Simulation summary

CuP2Si2 (I41/amd)
functional: r2SCAN
energy of formation: -0.2 eV/atom

YbAg5 intermetallic (P6/mmm)
functional: r2SCAN
energy of formation: -0.1 eV/atom

PdSnTe (Pca21)
functional: r2SCAN+rVV10
energy of formation: -0.5 eV/atom

Ta3NiH (P42/mmc)
functional: r2SCAN
energy of formation: 0.0 eV/atom

MgMo2N3 (magnesium molybdenum nitride) (R-3m)
functional: r2SCAN
energy of formation: -0.8 eV/atom

Br5FMg3 (P31m)
functional: r2SCAN
energy of formation: -2.0 eV/atom

DyHgPb (P-62m)
functional: r2SCAN
energy of formation: -0.4 eV/atom

IrBe2Al intermetallic (Fm-3m)
functional: r2SCAN
energy of formation: -0.4 eV/atom

sodium auride (NaAu) (Cmcm)
functional: r2SCAN
energy of formation: -0.3 eV/atom

Cl6Cs2SbTl (Fm-3m)
functional: HSE06
energy of formation: -1.5 eV/atom

Ta3WBC3 (Cmcm)
functional: r2SCAN+rVV10
energy of formation: -0.7 eV/atom

SrThTe4 (strontium thorium telluride) (P21)
functional: r2SCAN+rVV10
energy of formation: -1.4 eV/atom

Rb2Zn2AsP (P-6m2)
functional: r2SCAN+rVV10
energy of formation: -0.6 eV/atom

Th2Ru (I4/mcm)
functional: PBEsol
energy of formation: -0.3 eV/atom

CaYbIn4 intermetallic (P-6m2)
functional: r2SCAN
energy of formation: -0.6 eV/atom

K2NiH2 (potassium nickel hydride) (Fdd2)
functional: r2SCAN
energy of formation: 0.0 eV/atom

LiLu2CuTe4 (P21/m)
functional: r2SCAN+rVV10
energy of formation: -1.2 eV/atom

KLi3Au2 intermetallic (P4/nmm), non-spin-polarized
functional: r2SCAN
energy of formation: -0.4 eV/atom

yttrium monotelluride (YTe) (P-6m2)
functional: PBEsol
energy of formation: -1.4 eV/atom

Al2CTe (I-42d)
functional: HSE06
energy of formation: -0.2 eV/atom

LiInTiS4 (lithium indium titanium sulfide) (Imma)
functional: r2SCAN
energy of formation: -1.2 eV/atom

LuIrGe (lutetium iridium germanide) (Pnma)
functional: r2SCAN+rVV10
energy of formation: -1.0 eV/atom

Mg2Zn2Nb2O9 (P-3c1)
functional: r2SCAN+rVV10
energy of formation: -2.7 eV/atom

BaPb2Cl6 (barium lead chloride) (P321)
functional: vdW-DF-cx
energy of formation: -1.8 eV/atom

K2MgBr4 (I4/mmm)
functional: r2SCAN+rVV10
energy of formation: -1.8 eV/atom

AgYTe2 (silver yttrium telluride) (P3m1)
functional: r2SCAN+rVV10
energy of formation: -1.1 eV/atom

Ba2RhH4 (barium rhodium hydride) (I4/mmm)
functional: r2SCAN+rVV10
energy of formation: -0.6 eV/atom

alpha-germanium(II) selenide
functional: rev-vdW-DF2
energy of formation: -0.2 eV/atom
experiment: formation enthalpy -50.3 kJ/mol (298.15 K, fluorine combustion calorimetry)

bismuth tellurium bromide (BiTeBr) (Pnma)
functional: r2SCAN+rVV10
energy of formation: -0.5 eV/atom
experiment: BiTeBr (P3m1): formation enthalpy -127.2 kJ/mol (298 K, from decomposition vapour pressure data)

dolomite-type B2O6SnSr (R-3)
functional: HSE06
energy of formation: -2.5 eV/atom

VMoH4 (P4/mmm)
functional: r2SCAN
energy of formation: -0.1 eV/atom

dimagnesium cobalt pentahydride (Mg2CoH5) (I4mm)
functional: r2SCAN
energy of formation: -0.3 eV/atom
experiment: Mg2CoH5 (P4/nmm): formation enthalpy -215 kJ/mol